{"formula": "CuMnO2", "sg": "P4/mmm", "experiment": "CuMnO2 (triclinic, magnetically ordered, P-1): ordered moment 3.05 μB (powder, for Mn, earlier neutron diffraction)", "xc": "PBEsol", "DOS within ~0.4 eV of EF [states/eV per atom]": 0.344, "largest on-site spin moment [μB]": 3.704}
{"formula": "CoNiSi4", "sg": "P4/nmm", "xc": "WC", "DOS within ~0.4 eV of EF [states/eV per atom]": 0.213}
{"formula": "KLuSn2O6", "sg": "Amm2", "case": "at a pressure of 1.5 GPa", "xc": "PET-OMAD-S (machine-learned potential)", "volume per atom [Å^3/atom]": 13.3}
{"formula": "Ti4CoNiCu2", "sg": "P4mm", "xc": "PBE", "DOS within ~0.2 eV of EF [states/eV per atom]": 0.891, "spin polarization near the Fermi level [%]": -17.82, "largest on-site spin moment [μB]": 1.028}
{"formula": "fcc copper", "experiment": "C44 75.4 GPa (cubic, single crystal, 298 K)", "xc": "PBEsol", "second-order elastic constant C44 [GPa]": 96.44}
{"formula": "KNa2LiO2", "sg": "I4mm", "xc": "PBEsol", "me* [m0]": 0.37}
{"formula": "CsRbAl2Cl6", "sg": "F-43m", "xc": "HSE06@PBE", "calculated minimum direct band gap [eV]": 3.329}
{"formula": "cubic diamond (carbon)", "case": "biaxially strained by -1% in the (001) plane", "experiment": "unstrained C (diamond, Fd-3m): band gap 5.48 eV (0 K)", "xc": "GW (G0W0 from PBE)", "calculated energy gap [eV]": 5.44}
{"formula": "cobalt carbonate", "sg": "R-3c", "case": "ε_[0001] = +3%, uniaxial", "xc": "PBE", "average Poisson strain [%]": -0.616}
{"formula": "Ti3MoSi4", "sg": "Pm", "xc": "r²SCAN", "cell parameter a [angstrom]": 4.958, "length of lattice vector b [angstrom]": 3.651, "c-axis length [angstrom]": 6.417, "ρ_calc [g/cc]": 5.031, "⟨dNN⟩ [angstrom]": 2.463, "β (conventional cell) [°]": 90.61}
{"formula": "Ta3Mn3Sb2", "sg": "Pmm2", "case": "+2.4% (010) biaxial strain, out-of-plane dimension fixed", "xc": "PET-OMat-S (machine-learned potential)", "E_strained − E_unstrained [meV/atom]": 16.95, "average in-plane stress (σxx + σyy)/2 (tensile > 0) [GPa]": 6.853}
{"formula": "GeSi5", "sg": "P3m1", "xc": "LDA", "ΔEf [eV atom⁻¹]": 0.01}
{"formula": "BST50", "sg": "P4/mmm", "case": "biaxially strained by +0.75% in the (001) plane", "xc": "rigid-ion Morse (force field)", "E_strained − E_unstrained [meV/atom]": 0.975, "average in-plane stress (σxx + σyy)/2 (tensile > 0) [GPa]": 1.686}
{"formula": "PtPdF8", "sg": "C2", "case": "ε_[100] = -0.5%, uniaxial", "xc": "PBEsol", "remark": "doubtful: the k-points may have missed a band edge, or a crossing of bands", "me* [m0]": 3.66}
{"formula": "CoFeN2", "sg": "P-4m2", "case": "biaxially strained by +1.6% in the (001) plane", "xc": "PBEsol", "lattice strain perpendicular to the (001) planes [%]": -2.155}
{"formula": "InBi", "sg": "Pm-3m", "experiment": "InBi (P4/nmm): volume 29.88 Å³/atom (diffraction)", "xc": "MACE-MPA-0 (machine-learned potential)", "volume per atom [Å^3/atom]": 29.4}